Simulation summary

When RbNa₂AuO₂ (space group Pnnm, No. 58) is calculated with HSE, the calculated bandgap is 3.5 eV.
When SrAl₂O₄ (space group P2₁/m, No. 11) is calculated with HSE, the calculated minimum vertical band gap is 6.524 eV. As measured, SrAl2O4 (P21) has a band gap of 6.5 eV.
We ran HSEsol on Rb2NaInI2Cl2 (space group P2/m) (remark: doubtful: the cell and its end members may not have kept one structure) and found that its mixing enthalpy with respect to P2/m Rb₂NaInI₄ and P2/m Rb₂NaInCl₄ is 40.27 meV per atom.
We ran DFT-LDA on Cs2K2Mg4SbP3 (space group I4mm) and found that its average volume per atom is 27 A^3/atom.
We ran DD-PBE0+SOC on Cs₃AsO₄ (space group P6₃, No. 173) (in the unit cell of Tl₃AsO₄) and found that its calculated minimum vertical band gap is 6.138 eV.
We ran DFT-LDA on SrCO₃ (space group R3m, No. 160) and found that its electron band mass is 0.85 m_e.
We ran GGA-PBEsol on Ti₃Mn₂Pd (space group P4/mmm, No. 123) and found that its bulk elastic modulus is 191 GPa.
When Ca₁₀CuAg (space group I4/mmm, No. 139) is calculated with r²SCAN, the minimum optical phonon frequency ω_min at the Γ point (imaginary modes negative) is 51.36 cm^-1.
We ran HSEsol on HfNb4 (space group C2/m) and found that its average volume per atom is 18 A^3/atom.
We ran HSE on Ti₄Zn₃ (space group P6/mmm, No. 191) and found that its heat of formation is -0.1 eV atom⁻¹.
We ran GGA-PBEsol on HfTi₂Pt₄P₄ (space group I4̄2m, No. 121) (remark: without LO-TO splitting) and found that its highest phonon wavenumber at q = 0 (without LO–TO splitting) is 366 cm^-1.
We ran GGA-PBEsol on RbBiO₂ (space group C2/c, No. 15) and found that its average high-frequency dielectric constant is 4.090 and its direction-averaged n(0) is 2.022.
When Nb₂W₃Mo₄ (space group P3̄m1, No. 164) is calculated with r²SCAN (remark: without LO-TO splitting), the highest phonon wavenumber at q = 0 (without LO–TO splitting) is 254 cm^-1.
When MgTiN₂ (space group R3̄m, No. 166) (+3% (0001) biaxial strain, out-of-plane dimension fixed) is calculated with HSE, the calculated minimum vertical band gap is 2.489 eV, the strain energy E_s is 30.45 meV per atom and the mean biaxial stress (tension positive) is 16.53 GPa.
When Cs₂Y₂S₃Te (space group P3m1, No. 156) (biaxial ε_∥ = -3%, (0001) plane) is calculated with GGA-PBEsol, the average volume per atom is 29 A^3/atom.
We ran MACE-MPA-0 (machine-learned potential) on YPdSi₂ (space group R3̄m, No. 166) (remark: without LO-TO splitting) and found that its highest phonon wavenumber at q = 0 (without LO–TO splitting) is 312 cm^-1.
We ran AM05 on Mo₂Ru₃ (space group I4/mmm, No. 139) and found that its density of electronic states g(E) within roughly 0.2 eV on either side of the Fermi level is 1.204 states/eV per atom.
We ran MACE-MPA-0 (machine-learned potential) on Ti₆In₂C (space group P4/mmm, No. 123) and found that its minimum optical phonon frequency ω_min at the Γ point (imaginary modes negative) is 89.51 cm^-1.
We ran SCAN on Ta2Co (space group I4/mcm) (remark: doubtful: it includes the strain energy of another functional's geometry) and found that its heat of formation is -0.2 eV atom⁻¹.
We ran r²SCAN on Pb₃ZnSe₄ (space group Amm2, No. 38) and found that its electron band mass is 0.23 m_e.
When BaSr₂V₂O₈ (space group R3m, No. 160) is calculated with PET-MAD-S 1.6 (machine-learned potential), the average volume per atom is 15 A^3/atom.
We ran r²SCAN on Mg₂SnSiAs₄ (space group I4̄, No. 82) and found that its average volume per atom is 25 A^3/atom.
We ran GFN1-xTB (tight binding) on 4H-Ag (space group P6₃/mmc, No. 194) (biaxial ε_∥ = +2%, (0001) plane) and found that its strain energy E_s is 5.242 meV per atom and its mean biaxial stress (tension positive) is 2.225 GPa.
When MgRh5 (space group P-62m) (+2% biaxial strain in the (0001) plane) is calculated with GGA-PBEsol, the density of electronic states g(E) within roughly 0.2 eV on either side of the Fermi level is 1.241 states/eV per atom, the strain energy E_s is 13.08 meV per atom and the mean biaxial stress (tension positive) is 7.276 GPa.
When AgCuHgSiTe₄ (space group I4̄, No. 82) is calculated with PET-OMat-S (machine-learned potential), the average volume per atom is 31 A^3/atom.
When Al₂TeSe₄ (space group I4/m, No. 87) (biaxial ε_∥ = -1%, (001) plane) is calculated with r²SCAN, the minimum optical phonon frequency ω_min at the Γ point (imaginary modes negative) is 93.29 cm^-1, the Tr(κ_L)/3 at 300 K is 4.714 W/m·K, the lattice thermal conductivity κ_⊥ (normal to c) at 300 K is 3.941 W/m·K, the lattice thermal conductivity in the c direction at 300 K is 6.261 W/m·K and the isotropic average of the lattice thermal conductivity tensor at 300 K in the absence of isotopic disorder is 4.832 W/m·K.
When TiMo₂GaC₂ (space group P6₃/mmc, No. 194) is calculated with GGA-PBEsol, the heat of formation is -0.5 eV atom⁻¹.
When Ga₃AlAs₂Sb₂ (space group Pmm2, No. 25) is calculated with PET-OMAD-S (machine-learned potential) (remark: without LO-TO splitting), the highest phonon wavenumber at q = 0 (without LO–TO splitting) is 346 cm^-1.
We ran HSE on CdZn3Pb2O8 (space group R-3m) and found that its calculated bandgap is 0.7 eV.
We ran GGA-PBEsol on Ga₃NAs₂ (space group P3m1, No. 156) (under 6 GPa pressure) and found that its lattice parameter a is 3.656 Å, its c-axis length is 9.107 Å, its theoretical density is 5.875 g/cc, its average nearest-neighbor distance ⟨d_NN⟩ is 2.164 Å, its shortest As–neighbor distance in the first coordination shell is 2.321 Å and its longest As–neighbour distance in the first coordination sphere is 2.399 Å.
When BeZn₃TeS₃ (space group R3m, No. 160) is calculated with HSE12, the Debye temperature (elastic) is 352.3 K.
We ran MACE-MPA-0 (machine-learned potential) on Pd₃Al (space group Pm3̄m, No. 221) and found that its average volume per atom is 15 A^3/atom.